With r2SCAN+rVV10, we obtain for trigonal lithium metaniobate(022̄1) surface a surface energy per unit area of 1.38 J m-2. With LDA, we obtain for AlZr₃C₂ MAX phase (compare: mixture) a V0 (LDA) of 15.33 A^3/atom and a LDA-calculated formation enthalpy ΔHf at 0 K of -0.802 eV atom⁻¹. With r²SCAN, we obtain for Cu₂Sr₄O₇(1 1 0) surface in #65 (remark: may be polar) a surface energy per unit area of 1.19 J m-2. With r²SCAN, we obtain for cadmium metaarsenate (CdAs₂O₆) in #162 a mass per unit volume of 5.95 g/cm3, an energy relative to competing phases of -77 meV atom⁻¹ and a cohesive energy (E_coh) of 4.02 eV atom⁻¹. With r2SCAN+rVV10, we obtain for CuRh₂Mg₃ in #65 (remark: 50% if the elements aren't told apart) a fractional area of the dominant set of symmetry-equivalent faces on the Wulff polyhedron of 32 %. With r2SCAN+rVV10, we obtain for YEu₂ in #194 a magnetic moment per atom of 0.19 μ_B/atom. Calculations on Hf₆CuN₄(1 3 0) surface in #63 with r²SCAN yield a surface energy per unit area of 1.80 J m-2. Calculations on BaPdO3 in Pm-3m with r²SCAN yield a mass per unit volume of 7.25 g/cm3, an energy relative to competing phases of 181 meV atom⁻¹, a cohesive energy (E_coh) of 4.41 eV atom⁻¹ and a density of states at the Fermi level of 0.89 per eV per atom. With r²SCAN, we obtain for Sn₂Rh₃Fe₃ in #47 a mass per unit volume of 9.99 g/cm3, an energy relative to competing phases of 138 meV atom⁻¹, a cohesive energy (E_coh) of 4.79 eV atom⁻¹ and a density of states at the Fermi level of 0.62 per eV per atom. When GaAs (F-43m) is measured, the hole mass is 0.48 m_e. With r2SCAN+rVV10, we obtain for 2H-gallium monoarsenide an energy separation to the next conduction band at the CBM of 0.05 eV, a closest approach in energy of the top valence band to the next lower band around the VBM of 0.00 eV, a hole effective mass in the lightest direction of 0.46 m₀, a hole effective mass in the heaviest direction of 0.79 m₀, a magnitude of the exchange splitting of the valence band edge of 0.00 eV and a splitting between the top two valence bands at the VBM of 0.00 eV. Experimentally, RhSc (Pm-3m) has a volume of 16.45 Å³/atom (diffraction). Calculations on CsCl-type RhSc with r²SCAN yield a V/N of 16.5 A^3/atom. Calculations on Ag on Zn's site in ilmenite-type ZnTiO3 in R-3 with the study of a defect (r2SCAN, against HSE06's band edges) yield a ΔHf of the defect at EF = E_VBM + Eg/2 in its most favorable growth limit of 1.35 eV. With r²SCAN, we obtain for GaNb₃C₂ in #194 (face: (0 0 1)) an E_surf of the energetically most favourable (001) termination of 1.84 J m-2 and a work function of the most stable (001) termination of 4.28 eV. With derived from HSE06, and from the study of self-trapping (r2SCAN+rVV10, with the carrier's self-interaction removed), with any spin-orbit correction, we obtain for antimony(III) azide (Sb(N₃)₃) in #148 a calculated bandgap with any SOC correction, minus the depth of the hole polaron level of 1.62 eV. Calculations on Ag₃PSe₄ in #31 (temperature: 300, carriers: electrons, doping: 19) with r²SCAN yield a calculated Eg^SOC of 1.45 eV. Calculations on the V_In× defect in InLa₃Te₆ in #36 with r²SCAN yield a ΔM_tot per vacancy of 0.53 μ_B.